First-principles data

PBEsol gives orthorhombic Pb₃ZrPd₂ (space group Fmm2, no. 42) a volume of 21.8 Å³/atom.
SCAN gives cubic Al₂RhNi (space group Fm3̄m, no. 225) a formation energy of -1.01 eV/atom.
r2SCAN+D3(BJ) gives trigonal Ti₄S₂Se₅Te (space group P3m1, no. 156) (fixed Hf₄S₂Se₅Te cell) (remark: doubtful: the average over energy may be far from the value at the Fermi level itself, and can even change the other way) a density of states within about 0.4 eV of the Fermi level of 0.500 states/eV per atom.
M05-2X predicts that trigonal RhNiAgCl₆ (space group P3̄1m, no. 162) (fixed KNiRhCl₆ cell) has a calculated band gap of 5.49 eV.
PBEsol predicts that Mn8CoNi3Al4 (space group P-43m) (-0.8% uniaxial strain along [110]) (remark: doubtful) has a magnetic moment of 0.41 μB/atom.
DD-r2SCANH+SOC predicts that monoclinic C₈H₄I₂O₂ (space group C2/c, no. 15) has a calculated smallest direct gap of 5.735 eV.
SOGGA11 predicts that orthorhombic Cd₃Hg₂Se₄Te (space group Imm2, no. 44) ((100) in-plane biaxial strain of +1%) has an energy relative to the unstrained cell of 0.890 meV/atom and a mean in-plane stress, positive in tension of 0.627 GPa.
HSE12 predicts that monoclinic Ti₃Si₅Ge (space group C2, no. 5) has a calculated band gap of 0.00 eV.
OFR2 predicts that trigonal MoTi₂Se₂Te₄ (space group P3m1, no. 156) (fixed Ta₂MoSe₂Te₄ cell) has a density of states within about 0.2 eV of the Fermi level of 0.322 states/eV per atom.
r2SCAN+D3(BJ) gives orthorhombic C₃H₅P₃O₈ (space group Cmc2₁, no. 36) an electron effective mass of 2.00 m_e.
r2SCAN gives orthorhombic Zn₆Au₂CoTa₃ (space group Cmmm, no. 65) (remark: not the ground state) a bulk modulus of 153 GPa.
HSE06 gives WPt2Co (space group Cmcm) a magnetic moment of 0.71 μB/atom.
BEEF-vdW predicts that rhombohedral LuMg₂SbO₆ (space group R3, no. 146) has a lowest optical phonon at the zone centre (negative if imaginary) of 140.8 cm⁻¹.
PBEsol gives trigonal ZnMg₂CdS₄ (space group P3m1, no. 156) (40% unlike-species pairs, P3m1 ordering) a volume of 22.2 Å³/atom.
PBEsol predicts that orthorhombic Co₂N (dicobalt nitride) (space group Pbcn, no. 60) has a density of states within about 0.4 eV of the Fermi level of 0.977 states/eV per atom and an energy relative to the Pnnm structure of 6.50 meV/atom.
PET-OMat-S (machine-learned potential) gives tetragonal Cd₄SSe₂Te (space group I4̄2m, no. 121) a formation energy of -0.58 eV/atom.
r2SCAN+D3(BJ) predicts that alpha-ThSi2-type LaSi2 (space group I41/amd) has a density of states within about 0.2 eV of the Fermi level of 0.441 states/eV per atom.
LDA predicts that VSCl (space group C2/m) (-0.8% uniaxial strain along [010]) (remark: doubtful: the average over energy may be far from the value at the Fermi level itself, and can even change the other way) has a density of states within about 0.2 eV of the Fermi level of 0.684 states/eV per atom.
SevenNet-0 (machine-learned potential) predicts that orthorhombic OsP (space group Pnma, no. 62) has a formation energy of -0.42 eV/atom.
vdW-DF-cx predicts that triclinic C₃₂H₂₂Br₂O₂ (space group P1̄, no. 2) (under 2 GPa pressure) (remark: doubtful) has a hole mass (harmonic mean over directions) of 1.137 m_e.
AM05 predicts that tetragonal AlGaAs₂ (space group P4̄m2, no. 115) ([100]–[001] shear strain: +1.8%) has a calculated smallest direct gap of 1.021 eV.
HLE17 gives monoclinic manganese metagermanate (alternating spin-up and spin-down (001) planes) a largest spin moment on one atom of 4.648 μB. When MnGeO3 (C2/c) is measured, the ordered moment is 4.29 μB (for Mn, 4 K, neutron powder diffraction).
vdW-DF2 predicts that tetragonal Ga₂Al₄IrCe (space group P4/mmm, no. 123) ([110]–[001] shear strain: +2.25%) has a density of states within about 0.2 eV of the Fermi level of 1.223 states/eV per atom, an energy relative to the unstrained cell of 1.484 meV/atom and a shear stress of 1.063 GPa.
HSE06 gives orthorhombic CdMg₃CsAs₃ (space group Pmm2, no. 25) a calculated smallest direct gap of 1.890 eV.